Compound & Symmetry & System & Method & Theoretical VBM–CBM gap [eV] & expt. \\
\hline
HfTiGeSi3 & C2 & - & PW91 & 0.00 & - \\
akimotoite (magnesium metasilicate) & - & at 2.5 GPa & r2SCAN & 7.26 & MgSiO3 (enstatite, Pbca) at ambient pressure: band gap = 8.8 eV (300 K, normal-incidence specular reflectance) \\
ordered In$_{0.75}$Al$_{0.25}$P & Pmm2 & at the lattice parameters of In$_3$AlAs$_4$ & PBE0@PBE & 1.84 & In0.75Al0.25P (alloy, P63mc): band gap = 2.05 eV (nanostructure, 300 K, cathodoluminescence) \\
Ni3Pb2S2 & R-3m & on the lattice of Rh3Pb2S2 & LDA & 0.00 & - \\